DFT results

Cr3Si-type Mo3Si; r²SCAN; formation energy: -0.33 eV/atom [experimental value: formation enthalpy = -125.2 kJ/mol (single crystal, 298 K)]
zirconium indium silicide (Zr3In2Si) (space group P4/mmm); HSE; formation energy: -0.47 eV/atom
BeCd3STe3 (space group R3m); TM; formation energy: -0.33 eV/atom
niobium cobalt boride (NbCo2B2) (space group I4/mmm); WC; formation energy: -0.60 eV/atom
indium gallium titanium nitride (In2Ga2TiN5) (space group R3m); GGA-PBEsol; formation energy: -0.41 eV/atom
rubidium magnesium antimonide (RbMgSb) (space group P4/nmm); LDA; formation energy: -0.63 eV/atom
magnesium scandium oxide (MgSc3O) (space group Pm-3m); revTPSS; formation energy: -1.27 eV/atom
intermetallic IrPt3 (space group Pmmm); HSE (remark: doubtful: it includes the strain energy of another functional's geometry); formation energy: 0.05 eV/atom
GaNb4C2P (space group P-6m2); GGA-PBEsol; formation energy: -0.76 eV/atom
intermetallic VPd2Ni (space group P4/mmm); r2SCAN+rVV10 (remark: doubtful: it includes the strain energy of another functional's geometry); formation energy: -0.09 eV/atom
intermetallic BaPdBi2 (space group Cmcm); GGA-PBEsol; formation energy: -0.69 eV/atom
TlNaSe2S (space group Cm); r²SCAN; formation energy: -0.51 eV/atom
copper tantalum germanide (CuTaGe) (space group I4/mmm); TM (remark: doubtful: the cell isn't fully relaxed); formation energy: -0.29 eV/atom
SrH2PbO2Br2 (space group Cm); LAK (remark: doubtful: it includes the strain energy of another functional's geometry); formation energy: -1.82 eV/atom
P2O2Te (space group I4/mmm); rMS-RPBEl; formation energy: 0.04 eV/atom
Ca3SSe2 (space group Immm); r2SCAN-L; formation energy: -2.27 eV/atom
CsY2TlSe4 (space group P-6m2); r²SCAN; formation energy: -1.83 eV/atom
lanthanum ruthenium phosphide (LaRuP) (space group P63/mmc); HSE (remark: doubtful: it includes the strain energy of another functional's geometry); formation energy: -1.06 eV/atom
Al2Cs2P2S (space group C2/m); PBEsol+D3(BJ); formation energy: -0.86 eV/atom
copper tin sulfide (Cu2SnS3) (space group Imm2); GGA-PBEsol; formation energy: -0.37 eV/atom [experimental value: Cu2SnS3 (phase not stated): formation enthalpy = -263.79 kJ/mol (298 K, from measured reaction enthalpy plus reference data)]
Hf2AsP (space group R3m); GGA-PBEsol; formation energy: -1.23 eV/atom
Pt2CdGa (space group P4/mmm); LDA; formation energy: -0.50 eV/atom
calcium iridium cobalt silicide (CaIrCoSi2) (space group I-4m2); RPA@r2SCAN; formation energy: -0.69 eV/atom
silver tin gallium fluoride (AgSnGaF6) (space group P312); PET-MAD-S 1.6 (machine-learned potential); formation energy: -2.32 eV/atom
scandium hafnium nitride (Sc2HfN2) (space group R-3m); r2SCAN+D3(BJ); formation energy: -1.74 eV/atom
sodium indium gallium oxide (Na3In2GaO6) (space group C2/m); SevenNet-l3i5 (machine-learned potential); formation energy: -1.62 eV/atom
L21 SnNi2Ti; HSE; formation energy: -0.52 eV/atom [experimental value: formation enthalpy = -187 kJ/mol (298 K, direct reaction calorimetry)]
rubidium sodium indium iodide (Rb2NaInI4) (space group P2/m); PET-OMat-S (machine-learned potential); formation energy: -1.28 eV/atom
gold copper indium telluride (AuCuIn2Te4) (space group I-42m); PET-OMAD-S+D3(BJ) (machine-learned potential); formation energy: -0.08 eV/atom
Ag2GeS3 (space group Cmc21); LDA (remark: doubtful: it includes the strain energy of another functional's geometry); formation energy: -0.25 eV/atom [experimental value: formation enthalpy = -198 kJ/mol (298 K, EMF)]
Zn4BeSe3Te2 (space group Imm2); PET-OMat-S (machine-learned potential); formation energy: -0.58 eV/atom
intermetallic MgHfCu2Ga2 (space group P-3m1); GGA-PBEsol; formation energy: -0.34 eV/atom